{"formula": "Er3Fe2C3", "sg": "Pnma", "xc": "r²SCAN", "average volume per atom [Å³/atom]": 15.0}
{"formula": "orthorhombic LiSr2AlSi2", "sg": "Ibam, no. 72", "xc": "GGA-PBEsol", "average volume per atom [Å³/atom]": 23.1}
{"formula": "rhombohedral LaFe3IrSb12", "sg": "R-3, no. 148", "xc": "r²SCAN", "average volume per atom [Å³/atom]": 22.8}
{"formula": "cubic ZrRu3C", "sg": "Pm-3m, no. 221", "xc": "r²SCAN", "average volume per atom [Å³/atom]": 13.5}
{"formula": "tetragonal Si3Se5S", "sg": "P42/m, no. 84", "xc": "r²SCAN", "average volume per atom [Å³/atom]": 40.4}
{"formula": "rhombohedral AgBi3", "sg": "R-3m, no. 166", "xc": "r2SCAN+rVV10", "average volume per atom [Å³/atom]": 29.2}
{"formula": "MgPTe3", "sg": "R-3", "xc": "r²SCAN", "average volume per atom [Å³/atom]": 31.5}
{"formula": "hcp cobalt", "xc": "r²SCAN", "average volume per atom [Å³/atom]": 10.6, "experiment": "volume = 11.08 Å³/atom (diffraction)"}
{"formula": "orthorhombic Na4Li2WNiAs4", "sg": "I222, no. 23", "xc": "r2SCAN+rVV10", "average volume per atom [Å³/atom]": 19.3}
{"formula": "cubic NiCu7", "sg": "Fm-3m, no. 225", "xc": "r²SCAN", "average volume per atom [Å³/atom]": 11.3}
{"formula": "cubic Li2CuAs", "sg": "F-43m, no. 216", "xc": "r²SCAN", "average volume per atom [Å³/atom]": 13.1}
{"formula": "tetragonal BaLaNbVO6", "sg": "I-4, no. 82", "xc": "r²SCAN", "average volume per atom [Å³/atom]": 13.1}
{"formula": "tetragonal PdZn3", "sg": "I4/mmm, no. 139", "xc": "r²SCAN", "average volume per atom [Å³/atom]": 13.9}
{"formula": "monoclinic Pb4Cu2Se3S2", "sg": "C2/m, no. 12", "case": "treated as non-magnetic", "xc": "r²SCAN", "average volume per atom [Å³/atom]": 25.4}
{"formula": "Sr3WO6", "sg": "Pnma", "xc": "r2SCAN+U", "average volume per atom [Å³/atom]": 14.3}
{"formula": "Ta2MoTcNi2B4", "sg": "Pmm2", "xc": "r²SCAN", "average volume per atom [Å³/atom]": 10.5}